Formula  Symmetry  Case  Functional  Remark  Cell volume per atom [Å^3/atom]  experimental value
CuSiO₃  Pmma, orthorhombic  uniaxially strained by -3% along [010]  rVV10  not the ground state  11.6  unstrained CuSiO3 (R-3): volume = 15.50 Å³/atom (diffraction)
TaWSi₂C₄  P3m1, trigonal  -  AM05  -  11.7  -
HgZn₄Se₃Te₂  Imm2, orthorhombic  -  PET-OMat-S (machine-learned potential)  -  27.3  -
Pb₂TeCl₂  P-3m1, trigonal  -  PBEsol  -  30.4  -
SrPbBr2Cl2  P-4m2  -  PET-OMAD-S (machine-learned potential)  -  30.0  -
Li₂AcInSe₃S  Cm, monoclinic  -  r2SCAN  -  24.5  -
TaNbCo₄B₄  Cmmm, orthorhombic  -  r²SCAN+rVV10  -  9.5  -
Cd₂Zn₄S₃Se₃  P3m1, trigonal  ε_biax = +1% in the (10-10) plane  PBEsol  -  22.7  -
HfMoSn₂S₈  C2/m, monoclinic  -  PBEsol  -  22.3  -
ScHf₃Ti₂  Amm2, orthorhombic  -  r2SCAN  -  20.9  -
D03 Mg₃Y  -  -  LDA  -  22.9  -
Al₅InAs₆  P-31m, trigonal  uniaxially strained by -2% along [1-100]  LDA  -  18.5  -
Ta5Pt3  Cmmm  -  PET-MAD-S 1.6 (machine-learned potential)  -  16.7  -
Ba2Sr2O3  Cmm2  -  LAK  -  29.8  -
ScSO  Cmce, orthorhombic  -  r2SCAN  -  14.1  -
CV₂  P-3m1, trigonal  -  TM  doubtful: the cell isn't fully relaxed  10.7  CV2 (Pbcn): volume = 10.99 Å³/atom (diffraction)
LaCo₂BGe  I4mm, tetragonal  -  PBEsol  -  14.8  -
Ba₃Ti₂S₇  I4/mmm, tetragonal  under 0.5 GPa pressure  optB88-vdW  -  24.5  -
NiAgIn₄  P4/mmm, tetragonal  -  LDA  -  20.4  -
ScSnTe  P4/nmm, tetragonal  ε_biax = -1% in the (001) plane  TM  -  24.0  -
BeMgCd₂Te₄  P-42m, tetragonal  -  r²SCAN+D3(BJ)  -  30.8  -
VCrPt4  Pmmm  -1.5% uniaxial strain along [010]  SevenNet-l3i5 (machine-learned potential)  -  14.5  -
α-GeTe  -  -  mBEEF  -  26.8  GeTe (Fm-3m): volume = 26.81 Å³/atom (diffraction)
Rb₂H₂S  C2/c, monoclinic  -  r2SCAN  -  23.6  -